DFT results

Task: estimate the r²SCAN result for D019 Fe$_3$Ga (remark: In frozen waves, with the same functional and other k-points, the mode nearest to the one at 93 cm⁻¹ lies at 79, so that frequency is doubtful).
Answer: highest mode slope 3.7 cm-1/GPa, highest mode Gruneisen parameter 1.83 and bulk modulus 152 GPa

Q: What does r²SCAN give for NaNd3GeS7 (P63) (at 600 K)?
A: The frequency below which heat is carried (50%) is 38 cm-1 and the frequency below which heat is carried (90%) is 92 cm-1.

Q: What does r²SCAN give for CsY(SeO3)2 (Pa-3) (at 300 K)?
A: The lattice thermal conductivity is 0.95 W/(m K), the isotopically pure lattice thermal conductivity is 0.95 W/(m K), the lattice thermal conductivity in 100 nm grains is 0.82 W/(m K), the lattice thermal diffusivity is 0.50 mm²/s, the isochoric heat capacity is 1.90 MJ/(m³ K) and the heat capacity weighted anharmonic linewidth percent of frequency is 4.4.

Q: What does r²SCAN give for FeCo$_3$Al$_4$ (#123)?
A: The mean on site force constant (Fe) is 157 N/m, the mean on site force constant (Co) is 200 N/m and the mean on site force constant (Al) is 177 N/m.

Q: What does HSE06 + spin-orbit coupling give for hole transport in silver metagermanate (#36)?
A: The Seebeck coefficient at 900 K (doping 1e+18 per cm³) is 721 μV/K, the Seebeck coefficient at 900 K (doping 1e+19 per cm³) is 592 μV/K, the Seebeck coefficient at 900 K (doping 1e+20 per cm³) is 396 μV/K and the Seebeck coefficient at 900 K (doping 1e+21 per cm³) is 211 μV/K.

Q: What does r2SCAN+rVV10 give for AgCd$_2$GaSe$_4$ (#121)?
A: The percent change of axes for 1 percent of volume (a) is 0.29 and the percent change of axes for 1 percent of volume (c) is 0.41.

Task: estimate the r2SCAN+rVV10 result for zinc phosphorus trisulfide (#12) (remark: without LO-TO splitting).
Answer: highest zone-center phonon frequency 565 cm⁻¹
In the lab, Zn2P2S6 (C2/m) shows a highest zone-centre phonon of 578 cm⁻¹ (at room temperature, by Raman spectroscopy, on a single crystal).

Task: estimate the r2SCAN + spin-orbit coupling result for CB electrons in Sr$_2$Sn(Se$_4$)(OH)$_6$·6H$_2$O (#2) (remark: The undoped crystal's own electrons and holes change the coefficient by 10 μV/K or more up to 10¹⁹ per cm³ at 900 K, and the second set's often at heavier doping and lower temperature too. Those values hang on the gap, and on giving electrons and holes the same relaxation time. r2SCAN usually makes a gap too narrow. HSE06 gives these bands a gap of 1.45 eV).
Answer: Seebeck coefficient at 300 K (doping 1e+18 per cm³) -514 μV/K, Seebeck coefficient at 300 K (doping 1e+19 per cm³) -315 μV/K, Seebeck coefficient at 300 K (doping 1e+20 per cm³) -124 μV/K and Seebeck coefficient at 300 K (doping 1e+21 per cm³) -18 μV/K

Q: What does r²SCAN give for Tl$_2$CuAsO$_4$ (#4) (remark: signs depend on the cell's orientation)?
A: The piezoelectric stress coefficient (e14) is -0.02 C/m², the piezoelectric stress coefficient (e16) is -0.09 C/m², the piezoelectric stress coefficient (e21) is 0.25 C/m², the piezoelectric stress coefficient (e22) is 0.19 C/m², the piezoelectric stress coefficient (e23) is 0.23 C/m² and the piezoelectric stress coefficient (e25) is -0.31 C/m².

Task: estimate the r²SCAN result for BaLaGa$_3$O$_7$ (#35).
Answer: mean phonon frequency (Ba) 104 cm-1, mean phonon frequency (La) 124 cm-1, mean phonon frequency (Ga) 253 cm-1 and mean phonon frequency (O) 425 cm-1

Q: What does r2SCAN+rVV10 give for K$_2$CaMgSb$_2$ (#115) (temperature: 600 K)?
A: The frequency below which heat is carried in 100 nm grains (50%) is 45 cm-1 and the frequency below which heat is carried in 100 nm grains (90%) is 123 cm-1.

Q: What does r2SCAN+rVV10 give for SrAs2O4 (C2) (remark: without LO-TO splitting)?
A: The highest zone-center phonon frequency is 823 cm⁻¹.